First-principles data

Na₂MnNiO₄ in I4̄m2, biaxial ε_∥ = -2.4%, (100) plane by DFT-PBEsol => atomic volume 9.5 Å³/atom
CeHf in R3̄m by DFT-PBEsol => atomic volume 23.4 Å³/atom
B2 MgSc, +2% [110] uniaxial strain by DFT (LDA) => atomic volume 21.8 Å³/atom
MgTiTa₂O₈ in P2 by DFT-r2SCAN => atomic volume 11.0 Å³/atom
EuSc₂PtSi₃ in Pnma by PBE+U => atomic volume 19.0 Å³/atom
PbSi3C3Sn in P3m1 by DFT-PBEsol => atomic volume 15.8 Å³/atom
ordered In₀.₂₅Sc₀.₇₅N in Pmm2 by DFT-PBEsol => atomic volume 13.6 Å³/atom
Pt₃NiGe₂Si₂ in Pm, biaxial ε_∥ = -0.8%, (010) plane by SevenNet-0 (machine-learned potential) => atomic volume 15.4 Å³/atom
ordered In₀.₂₅Ga₀.₇₅S in P3m1 by r2SCAN+D3(BJ) => atomic volume 22.6 Å³/atom
Pt₃Ni₃GeSi₂ in I4̄m2, biaxial ε_∥ = -0.75%, (001) plane by DFT-PBE => atomic volume 14.7 Å³/atom
La₂TiN₂S₂ in P6̄m2 by DFT-r2SCAN => atomic volume 19.1 Å³/atom
HfZrN2 in P4/mmm, at 3 GPa by RPBE => atomic volume 11.9 Å³/atom
ordered Ti₀.₅Zr₀.₅Se₂ in R3̄m, at 10 gigapascals by DFT-PBEsol => atomic volume 18.3 Å³/atom; vs measured: Ti0.5Zr0.5Se2 (P2/m) at ambient pressure: volume 23.13 Å³/atom (diffraction)
CaNiP₂O₇ in P1̄ by PBE+U => atomic volume 11.8 Å³/atom; vs measured: volume 11.32 Å³/atom (diffraction)
ordered Ga₀.₅Al₀.₅N in P3m1, biaxial ε_∥ = +2.4%, (0001) plane by MACE-MPA-0+D3(BJ) (machine-learned potential) => atomic volume 11.3 Å³/atom
PbWO₅ in Pmm2, at 8 gigapascals by DFT-r2SCAN => atomic volume 14.0 Å³/atom
PtPdSi₂ in Pmc2₁, biaxial ε_∥ = -2%, (001) plane by DFT-PBE => atomic volume 15.0 Å³/atom
HgSiN₂ in P3m1, biaxial ε_∥ = +1.2%, (112̄0) plane by MACE-MPA-0 (machine-learned potential) => atomic volume 12.7 Å³/atom
Ti in Im3̄m by DFT-PBE => atomic volume 17.3 Å³/atom; vs measured: volume 17.68 Å³/atom (298 K, diffraction)
CdS in P6̄m2 by PBE+D3(BJ) => atomic volume 20.4 Å³/atom; vs measured: CdS (F-43m): volume 24.81 Å³/atom (diffraction)
rutile VO2 in P42/mnm by DFT-PBEsol => atomic volume 9.7 Å³/atom; vs measured: volume 9.77 Å³/atom (diffraction)
SnGe7 in Cm by GFN1-xTB (tight binding) => atomic volume 25.2 Å³/atom
Na₂PtO₂ in Immm, +0.5% [001] uniaxial strain by DFT-PBE => atomic volume 14.2 Å³/atom; vs measured: unstrained Na2PtO2 (Immm): volume 13.71 Å³/atom (diffraction)
Li3Te4VO12 in P1 by DFT-PBE => atomic volume 14.4 Å³/atom
Pb₂SnTiO₆ in P4/mmm by SevenNet-0 (machine-learned potential) => atomic volume 13.3 Å³/atom
MgZn₂O₃ in P3m1, biaxial ε_∥ = +1.5%, (0001) plane by DFT-PBEsol => atomic volume 12.0 Å³/atom
Pb₂ZrTiO₆ in Pmm2, biaxial ε_∥ = +3.6%, (001) plane by DFT-PBE => atomic volume 14.5 Å³/atom
SnSSe in P2/m by PET-MAD-S 1.6+D3(BJ) (machine-learned potential) => atomic volume 24.5 Å³/atom
Li3VO4 in Pmn21, at 3 GPa by DFT-PBEsol => atomic volume 10.1 Å³/atom; vs measured: Li3VO4 (Pmn21) at ambient pressure: volume 10.65 Å³/atom (diffraction)
rutile ZnF2 in P42/mnm by revPBE => atomic volume 12.7 Å³/atom; vs measured: volume 11.55 Å³/atom (diffraction)
TiN, +1.6% [001] uniaxial strain by GFN1-xTB (tight binding) => atomic volume 9.2 Å³/atom; vs measured: unstrained TiN (Fm-3m): volume 9.49 Å³/atom (diffraction)
geversite (PtSb₂) by DFT-PBEsol => atomic volume 22.5 Å³/atom; vs measured: volume 22.28 Å³/atom (diffraction)